Computed values

Formula, Space group, Case, Method, Remark, Highest phonon wavenumber at q = 0 (without LO–TO splitting) [cm^-1], measured
Ti₄Nb₃, "R3̄m, No. 166", -, PET-OMAD-S (machine-learned potential), doubtful: it relaxed to a cell whose proportions differ from the given one's by over 8%; without LO-TO splitting, 216, -
CrGeF₆, "R3̄, No. 148", -, PBEsol, without LO-TO splitting, 494, -
Ca₂PtO₄, "Imma, No. 74", -, PET-MAD-S 1.6 (machine-learned potential), without LO-TO splitting, 628, -
PdPt2TeS4Se, P1, -, rVV10, without LO-TO splitting, 299, -
Ir₆Zn₃ZrAl₂, "Immm, No. 71", -0.75% biaxial strain in the (100) plane, r²SCAN, without LO-TO splitting, 342, -
NiZrF₆, "Fm3̄m, No. 225", "+1.5% biaxial strain in the (001) plane, other dimensions held", r²SCAN, without LO-TO splitting, 643, -
SrLa₂Se₂F₄, "I4/mmm, No. 139", -, r2SCAN+D3(BJ), without LO-TO splitting, 377, -
GeSi₅C₂, "Pmm2, No. 25", +3.6% uniaxial strain along [100], LDA, without LO-TO splitting, 657, -
CuCN, "R3m, No. 160", -, rVV10, without LO-TO splitting, 2141, -
KAuSe2, P4/mbm, -2% biaxial strain in the (100) plane, PET-MAD-S 1.6 (machine-learned potential), without LO-TO splitting, 228, unstrained KAuSe2 (P4/mbm): highest zone-centre phonon 231 cm⁻¹ (far-infrared absorption)
Cs₂ScLuS₄, "P3̄m1, No. 164", -, r²SCAN, without LO-TO splitting, 338, -
Ti3AlB4, Pmmm, -, PBEsol, without LO-TO splitting, 870, -
MnFeAl2, Fm-3m, -, HSE06, without LO-TO splitting, 298, -
hcp Ru, P63/mmc, -1.5% uniaxial strain along [0001], EAM (force field), without LO-TO splitting, 299, -
NiGe, "P4/nmm, No. 129", -4.5% biaxial strain in the (110) plane, rVV10, without LO-TO splitting, 336, -
PbTe, "P6₃/mmc, No. 194", -1.2% biaxial strain in the (11-20) plane, r²SCAN, without LO-TO splitting, 109, "unstrained PbTe (rocksalt, Fm-3m): highest zone-centre phonon 25.81 cm⁻¹ (single crystal, 100 K, inelastic neutron scattering)"
NOBrF₄, "I4cm, No. 108", at 3 GPa, PET-OMAD-S+D3(BJ) (machine-learned potential), without LO-TO splitting, 2240, -
Ba₂CuO₃, "Immm, No. 71", -0.5% uniaxial strain along [001], r²SCAN, without LO-TO splitting, 473, -
SrCdCu2As2, P-3m1, -, PET-OMat-S (machine-learned potential), without LO-TO splitting, 186, -
Ti₅Pd, "Cmmm, No. 65", +3% uniaxial strain along [100], MEAM (force field), without LO-TO splitting, 371, -
ScCd3AlO6, R3m, at 4 GPa, HSE06, without LO-TO splitting, 747, -
Zr₂AgZn, "Pmm2, No. 25", -, PBEsol, without LO-TO splitting, 206, -
RhO₂F₆, "P1̄, No. 2", at 8 GPa, rVV10, without LO-TO splitting, 1613, -
SrLaO4, Cm, -, PET-OMat-S (machine-learned potential), without LO-TO splitting, 1026, -